When GaAsO3 (P6322) is calculated with r2SCAN+rVV10, the G is 30 GPa and the E is 77 GPa.
We ran HSE06 on triclinic Cs3AuO3 (P-1, no. 2) and found that its volume per atom is 24.8 Å^3/atom.
We ran r2SCAN on Mn2BeB2 (P4/mbm) and found that its magnetic moment per atom is 0.00 μ_B/atom.
When rhombohedral KLi2P (R-3m, no. 166) is calculated with HSE06, the calculated VBM–CBM gap is 1.32 eV.
We ran r2SCAN on tetragonal CsMgSb (P4/nmm, no. 129) and found that its calculated VBM–CBM gap is 1.19 eV.
When tetragonal ZnTc2O6 (P42/mnm, no. 136) is calculated with r2SCAN, the volume per atom is 10.8 Å^3/atom.
We ran r2SCAN+rVV10 on orthorhombic Pb3O2(SO4) (Cmcm, no. 63) and found that its volume per atom is 17.5 Å^3/atom. In the lab, Pb3O2(SO4) (P21/m) shows a volume of 16.23 Å³/atom (diffraction).
We ran r2SCAN on monoclinic LaB3O6 (C2, no. 5) and found that its volume per atom is 13.2 Å^3/atom. When LaB3O6 (C2/c) is measured, the volume is 10.60 Å³/atom (diffraction).
We ran PBE on tetragonal LuFe2Si2 (I4/mmm, no. 139) and found that its D_calc is 7.86 g/cc, its signed distance to the hull of all other phases (positive above) is -55 meV per atom, its atomisation energy per atom is 5.28 eV/atom and its density of states at the Fermi level is 0.89 per eV per atom.
When orthorhombic AgSiAsTe (I212121, no. 24) is calculated with r2SCAN+rVV10, the calculated VBM–CBM gap is 0.77 eV.
We ran r2SCAN on Ho3NSe3 (C2/c) and found that its ΔEf is -2.16 eV/atom.
When WMoReC3 (R3) is calculated with PBE, the magnetic moment per atom is 0.00 μ_B/atom.